DFT results

NiAuGe2 (Pmn21) by GGA-PBE (remark: doubtful) => heat of formation -0.05 eV/atom
AlB<sub>3</sub>As<sub>4</sub> (P-43m) by HSE => theoretical E<sub>g</sub>^dir 1.589 eV
HfIn<sub>2</sub>MgO<sub>6</sub> (P-3m1) by r²SCAN => frequency of the lowest Γ-point optical mode (negative values denote imaginary frequencies) 66.16 cm-1, direction-averaged optical dielectric constant 4.350, static refractive index n(0) averaged over directions 2.086
gahnite (zinc aluminate), uniaxially strained by -1.6% along [001] by rigid-ion Morse (force field) => volume per atom 9.3 Å3/atom; vs experiment: unstrained ZnAl2O4 (Fd-3m): volume = 9.44 Å³/atom (diffraction)
Al<sub>2</sub>LuYO<sub>6</sub> (Pmma) by GGA-PBE => ρ 6.705 g cm⁻³, ⟨d<sub>NN</sub>⟩ 1.965 Å, unit-cell parameter a 7.490 Å, lattice parameter b 5.225 Å, unit-cell parameter c 5.237 Å, mean distance between the yttrium site and the 5 closest atoms 2.300 Å
Al<sub>2</sub>NiLi (Fm-3m), lattice fixed to that of LiIrAl<sub>2</sub> by GGA-PBEsol => total magnetic moment per atom 0.00 μB per atom
Fe2Co4InGe (R-3m) by SevenNet-0 (machine-learned potential) => Hill-averaged shear modulus G<sub>H</sub> 43.26 GPa, Hill-averaged Young's modulus 121.4 GPa, second-order elastic constant C<sub>11</sub> 261.0 GPa, second-order elastic constant C<sub>12</sub> 171.1 GPa, second-order elastic constant C<sub>13</sub> 172.7 GPa, second-order elastic constant C<sub>33</sub> 335.0 GPa
Al<sub>4</sub>Cu<sub>15</sub> (P4/mmm) by r²SCAN => unit-cell parameter a 3.612 Å, unit-cell parameter c 17.92 Å, ρ 7.535 g cm⁻³, ⟨d<sub>NN</sub>⟩ 2.517 Å, minimum distance from Cu to its nearest neighbors 2.414 Å, distance from Cu to its farthest first-shell neighbor 2.588 Å
TiMoCo4 (F-43m) by PET-OMat-S (machine-learned potential) => volume per atom 12.1 Å3/atom
beta-Zr (Im-3m), at 0.5 GPa by r²SCAN => density of states N(E) averaged over approximately E<sub>F</sub> ± 0.2 eV 1.751 states/eV per atom, Fermi velocity averaged over the Fermi surface 4.123 10⁵ m/s
ScB<sub>7</sub>N<sub>8</sub> (Imm2) by r²SCAN+D3(BJ) => volume per atom 9.7 Å3/atom
B1 germanium carbide, biaxially strained by -1.5% in the (001) plane by GGA-PBEsol => theoretical band gap 0.00 eV
FePt<sub>3</sub> (P4/mmm), biaxially strained by +1.2% in the (001) plane by GGA-PBE => volume per atom 15.0 Å3/atom; vs experiment: unstrained FePt3 (Pm-3m): volume = 14.42 Å³/atom (diffraction)
rhombohedral BaTiO3 (R3m), +1.6% uniaxial strain along [0001], other dimensions held by GGA-PBEsol => ⟨d<sub>NN</sub>⟩ 2.056 Å, minimum distance from O to its nearest neighbors 1.873 Å, distance from O to its farthest first-shell neighbor 1.873 Å
Nb<sub>2</sub>ZrHfO<sub>8</sub> (P2/m) by PET-OMat-S (machine-learned potential) => volume per atom 10.9 Å3/atom
ZnY<sub>2</sub>O<sub>4</sub> (R3m), biaxially strained by -3% in the (11-20) plane by GGA-PBE => strain along the (11-20) plane normal 3.246 %